formula & symmetry & system & lab value & method & remark & result \\
\hline
ordered Sn0.8Si0.2C & R3m & - & - & r²SCAN+rVV10 & - & atomic volume 16.3 A^3/atom \\
K4Au2PBi & Amm2 & +2% [100] uniaxial strain & - & GGA-PBEsol & - & atomic volume 31.6 A^3/atom \\
C10H8N2S2 & P21/c & pressure: 3 GPa & C10H8N2S2 (P21/c) at ambient pressure: volume = 10.94 Å³/atom (153 K, diffraction) & PET-MAD-S 1.6+D3(BJ) (machine-learned potential) & - & atomic volume 9.1 A^3/atom \\
Fe2Pd3Ni3 & Pmmm & - & - & r²SCAN+rVV10 & - & K0 202 GPa \\
CuNbO3 & R-3 & - & CuNbO3 (C2/m): smallest direct gap = 2.09 eV (powder, diffuse reflectance) & MS2 & - & calculated lowest direct bandgap 1.224 eV \\
La2ZrN2Se2 & I4/mmm & - & - & PET-OMat-S+D3(BJ) (machine-learned potential) & - & min. optical phonon freq. at Γ (imag. as negative) -144.8 cm-1 \\
KAlSe2 & I4/mcm & (001) in-plane biaxial strain of +2.4%, no out-of-plane cell relaxation & - & B3LYP & - & calculated lowest direct bandgap 4.299 eV; median ħω of optical transitions 7.395 eV \\
La2NiSnO6 & P4/mmm & - & - & DFT-LDA & - & density of electronic states g(E) within roughly 0.2 eV on either side of the Fermi level 0.149 states/eV per atom; spin polarization P close to the Fermi level -0.94 %; maximum local spin moment 0.474 μ_B \\
TaW3C2N2 & Cm & - & - & SCAN & doubtful: it includes the strain energy of another functional's geometry & E_f -0.48 eV/atom \\
C16H8N2 & P-1 & pressure: 4 GPa & - & r²SCAN+D3(BJ) & - & direction-averaged hole mass mh (harmonic mean) 1.688 m₀ \\
Ta3CoNi2Si3 & P3m1 & - & - & MACE-MPA-0 (machine-learned potential) & - & E_f -0.17 eV/atom \\
NaAg3HfTe4 & P-43m & - & - & HSE06 hybrid DFT & - & conduction-band effective mass 1.03 m₀ \\